Formula & Space group & System & experiment & Functional & Remark & Computed E_gap [eV] \\
\hline
D019 Ti3Ga & P6_3/mmc, No. 194 & - & - & r2SCAN & - & 0.00 \\
Sr2CuZn & Amm2, No. 38 & - & - & SCAN & - & 0.00 \\
MnCo2Al & Fm-3m & -0.8% biaxial strain in the (001) plane & - & HSE12s & - & 0.00 \\
In4N2PAs & I-4, No. 82 & - & - & vdW-DF2 & - & 0.00 \\
MgHg2ZnTe2S2 & Fmm2 & - & - & HSE06 & - & 0.94 \\
alpha-AgGaO2 & R-3m & -2% uniaxial strain along [0001] & unstrained AgGaO2 (R-3m): optical gap 2.4 eV (powder, optical onset) & B3LYP & - & 2.56 \\
ScTaB4 & Immm, No. 71 & - & - & HISS & - & 0.00 \\
FeCo2NiN & P4/mmm, No. 123 & on the lattice of FeCo2PdN & - & HSE06 & - & 0.00 \\
In2Al3P5 & I-4m2 & - & - & HSE06 & - & 2.28 \\
rock-salt HfN & Fm-3m & - & band gap 0 eV (a metal, no gap) & HISS+SOC & - & 0.00 \\
Zn7Se5Te2 & R3m, No. 160 & - & - & HSE06 & - & 1.51 \\
Ag2ScPd2 & C2/m, No. 12 & - & - & HSE06 & - & 0.00 \\
Be2Hg2SeS3 & Pm & - & - & optPBE-vdW & - & 0.89 \\
CsIF6 & R-3, No. 148 & +2% biaxial strain in the (10-10) plane, other dimensions held & - & HISS & - & 5.81 \\
Sn2SeS3 & R-3m, No. 166 & +2.4% biaxial strain in the (0001) plane, other dimensions held & - & DD-r2SCANH & - & 1.87 \\
CaO & - & -1% biaxial strain in the (110) plane & unstrained CaO (Fm-3m): band gap 7.0 eV & PBEsol0 & - & 5.91 \\
SrPdH6 & R-3m, No. 166 & on the lattice of SrNiH6 & - & TASK & - & 2.55 \\
Y2BiO2 & I4/mmm, No. 139 & +2.4% biaxial strain in the (100) plane & unstrained Y2BiO2 (I4/mmm): band gap 0 eV (a metal, no gap) & r2SCAN & - & 0.00 \\
LiBC4As4 & P-43m & - & - & B3LYP & - & 3.89 \\
BaBi2O4 & C2/m, No. 12 & +2.4% biaxial strain in the (100) plane, other dimensions held & - & RS-DDH & - & 4.32 \\
L10 MnAl & - & -1% uniaxial strain along [100] & - & BEEF-vdW & - & 0.00 \\
Li2Pd3Zn & P4/mmm, No. 123 & - & - & HSE06 & - & 0.00 \\
In4NP3 & R3m, No. 160 & +3% biaxial strain in the (0001) plane & - & HSE06 & - & 0.00 \\
AuAsTe4 & C2/m & +1.5% uniaxial strain along [100] & - & HSE06 & - & 0.00 \\
Pt3TeS2Se3 & Cm, No. 8 & -3% uniaxial strain along [010] & - & HSE06+D3(BJ) & - & 0.00 \\
marcasite-type RuAs2 & - & +2% uniaxial strain along [001] & unstrained RuAs2 (Pnnm): optical gap 0.8 eV (300 K, direct, approximate) & PBE0 & doubtful: the k-points may have missed a band edge, or a crossing of bands & 1.77 \\
BaPdInZn2 & I4mm, No. 107 & on the lattice of BaPdInSn2 & - & HSE06 & - & 0.00 \\
stibnite Sb2S3 & - & +2% uniaxial strain along [001] & unstrained Sb2S3 (Pnma): band gap 1.63 eV (300 K, direct) & HSE06+D3 & - & 1.90 \\
Cs2Na2HgAs2 & R-3m, No. 166 & - & - & PBEsol & - & 0.72 \\
K6O2Se & P-31m, No. 162 & - & - & mBJ & - & 3.87 \\
Pb3Ge5 & R3m & on the lattice of Sn3Ge5 & - & HSE06 & - & 0.00 \\
Rb2Zn2OSe2 & C2/m, No. 12 & -1% uniaxial strain along [100] & - & DD-r2SCANH & - & 3.96 \\